Calculated properties

We ran r2SCAN meta-GGA on Cs4Li4Te3Se [I4mm] and found that its density ρ is 4.150 g/cm³, its avg. NN distance rNN is 3.098 Å, its lattice parameter a is 7.041 Å, its unit cell dimension c is 16.48 Å and its average distance from the Se site to its 4 nearest neighbors is 2.702 Å.
We ran MACE-MPA-0 (machine-learned potential) on TiS (titanium monosulphide) [P-6m2] ([1-100]–[0001] shear strain: +0.75%) (remark: without LO-TO splitting) and found that its maximum zone-center phonon frequency (no LO-TO splitting) is 296 cm^-1.
When V3S2Se4 [P-3m1] (in the Sn3S2Se4 lattice) is calculated with rVV10, the lowest zone-center optical phonon frequency (negative if imaginary) is -114.1 cm^-1.
When ScAlN2 [P3m1] (-1.5% uniaxial strain along [11-20]) is calculated with DFT (PBEsol), the energy difference ΔE with respect to the unstrained lattice is 1.540 meV per atom and the uniaxial stress σ (positive in tension) is -2.670 GPa.
When Y3Ga2InN6 [C2/m] is calculated with HSE06 hybrid DFT, the formation energy per atom is -0.77 eV per atom.
When ordered Rb0.5K0.5HI2 [I222] is calculated with HSE06 hybrid DFT, the calculated lowest direct band-gap energy E_dir is 4.691 eV, the polycrystalline shear modulus in the Voigt-Reuss-Hill approximation is 4.33 GPa, the modulus of elasticity (Hill average) is 11.14 GPa, the Poisson's ratio (Voigt–Reuss–Hill average) is 0.285, the vL (polycrystal) is 2.038 km s⁻¹ and the speed of sound (shear waves, polycrystal) is 1.117 km s⁻¹.
When Bi12SnO20 [I23] (ε = -3.6% along [111], all other strain components zero) is calculated with HSE06 hybrid DFT, the calculated energy gap is 3.51 eV. As measured, unstrained Bi12SnO20 (I23) has a band gap of 2.86 eV (powder, 295 K, diffuse reflectance).
We ran r2SCAN meta-GGA on MoCuAl [P4/nmm] and found that its phonon-limited in-plane resistivity ρab at room temperature is 16.89 μΩ·cm, its 300 K lattice-scattering resistivity along c is 68.11 μΩ·cm, its λep is 0.325 and its electron mean free path (EMFP) at room temperature is 8.624 nm.
We ran optB86b-vdW on V2TiReS8 [Pmm2] and found that its magnetization M is 0.10 μB/atom.
When CaAg2SiTe4 [I-42m] is calculated with r2SCAN meta-GGA, the me* is 0.23 mₑ.
When PdAuO2 [R-3m] is calculated with HSE06 hybrid DFT, the volume is 14.3 Å³/atom.
We ran r²SCAN+SOC on Ta3PtB4 [Pmmm] and found that its volume is 11.0 Å³/atom.